Simulation summary

We ran DFT (LDA) on SnZnS2 in R3m (+2.4% biaxial strain in the (0001) plane) and found that its strain energy per atom is 9.223 meV/atom and its mean in-plane stress (negative in compression) is 2.662 GPa.

When ScInAl2O6 in P-3m1 (+1% uniaxial strain along [11-20]) is calculated with DFT-PBEsol, the mean ε_trans is -0.323 %.

When In9Ga3Se6TeS5 in P31m (-2% biaxial strain in the (0001) plane) is calculated with PET-OMAD-S+D3(BJ) (machine-learned potential), the atomic volume is 25.0 A^3/atom.

We ran rSCAN on Al in Fm-3m and found that its atomic volume is 16.0 A^3/atom. Experiment gives it a volume of 16.60 Å³/atom (diffraction).

We ran PBE+D3(BJ) on ZrPtS4 in P2/m and found that its electron band mass is 0.42 m_0.

We ran HSE06@PBE on Na2KS3 in Amm2 (+1.5% uniaxial strain along [100]) and found that its calculated VBM–CBM gap is 2.17 eV.

We ran optB88-vdW on Hf2Ni3Si4 in Cmce (+3% biaxial strain in the (001) plane) and found that its atomic volume is 14.2 A^3/atom.

When ordered CdSe0.75S0.25 in Pm-3m (+2% biaxial strain in the (001) plane) is calculated with WC, the calculated VBM–CBM gap is 0.00 eV.

We ran mBJ on Ga5ScN6 in R3 and found that its direction-averaged hole mass mh (harmonic mean) is 0.741 m_0.

We ran PET-OMat-S (machine-learned potential) on CaMnO3 in I4/mcm and found that its lowest optical phonon frequency at Γ (imaginary shown as negative) is -118.1 cm⁻¹.

We ran DFT (r2SCAN) on hessite (Ag2Te) (+1.5% biaxial strain in the (001) plane) and found that its a-axis lattice constant is 8.123 Å, its unit-cell edge length b is 4.565 Å, its c lattice constant is 8.964 Å, its crystallographic density Dx is 8.127 g/cm^3, its nearest-neighbor distance averaged over all atoms is 2.859 Å and its distance from tellurium to the closest atom in its first coordination shell is 2.848 Å. Experiment gives Ag2Te (monoclinic beta phase, P21/c) a = 8.162, b = 4.467, c = 8.973 Å (P21/c setting, on the paper's own axes). Experiment gives unstrained Ag2Te (hessite, monoclinic, P21/c) a density of 8.4 g/cm³ (specific gravity of mineral).

We ran GLLB-SC on a freestanding sheet of Bi2Sb4Se6Te3 and found that its electron band mass is 0.12 m_0.

When Fe6PtGe in P4/mmm (-2.4% uniaxial strain along [001], other dimensions held) is calculated with DFT-PBE, the magnetic moment per atom is 1.78 μB per atom.

We ran PET-OMat-S (machine-learned potential) on LiCoOSe in R3m (at 3 GPa) (remark: without LO-TO splitting) and found that its top zone-centre optical mode is 420 cm⁻¹.

We ran LDA (VWN) on purple plague (AuAl2) in Fm-3m (-0.5% uniaxial strain along [111]) and found that its DOS near EF (about ±0.2 eV) is 0.307 states/eV per atom and its average Fermi velocity is 10.85 10⁵ m/s.

When BaSrCaMgSn2O8 in P3m1 is calculated with MACE-MPA-0 (machine-learned potential), the ΔHf is -2.34 eV atom⁻¹.

We ran rev-vdW-DF2 on Se in P3_221 and found that its atomic volume is 27.5 A^3/atom. In the lab, Se (P21/c) shows a volume of 29.81 Å³/atom (299 K, diffraction).

When PdAu4Cu3Sn4 in C2/m (at 3 GPa) is calculated with DFT (r2SCAN), the a-axis lattice constant is 5.741 Å, the unit-cell edge length b is 12.97 Å, the c lattice constant is 5.755 Å, the crystallographic density Dx is 12.11 g/cm^3, the nearest-neighbor distance averaged over all atoms is 2.683 Å and the distance from gold to the closest atom in its first coordination shell is 2.641 Å.

When NbTaCSi in R3m is calculated with DFT-PBEsol, the atomic volume is 13.9 A^3/atom.

When GeSiSb2O in Cc (+1% uniaxial strain along [001]) is calculated with DFT-PBEsol, the a-axis lattice constant is 11.29 Å, the unit-cell edge length b is 6.530 Å, the c lattice constant is 6.505 Å, the crystallographic density Dx is 4.989 g/cm^3, the nearest-neighbor distance averaged over all atoms is 2.082 Å and the distance from oxygen to the closest atom in its first coordination shell is 1.657 Å.

We ran DFT-PBEsol on ordered Ga0.125Al0.875P in R3m (-1% biaxial strain in the (11-20) plane) and found that its electron band mass is 0.33 m_0.

We ran PET-MAD-S 1.6 (machine-learned potential) on Zn5HgSe2Te4 in P3m1 and found that its atomic volume is 27.6 A^3/atom.

We ran DFT-PBEsol on Pd3Cu3Sn2 in Pmm2 and found that its DOS near EF (about ±0.2 eV) is 0.351 states/eV per atom.

When SrCa6Cd in P4/mmm is calculated with DFT-PBEsol, the a-axis lattice constant is 5.615 Å, the c lattice constant is 9.523 Å, the crystallographic density Dx is 2.436 g/cm^3, the nearest-neighbor distance averaged over all atoms is 3.575 Å, the distance from cadmium to the closest atom in its first coordination shell is 3.458 Å and the longest Cd bond length in the first coordination shell is 3.458 Å.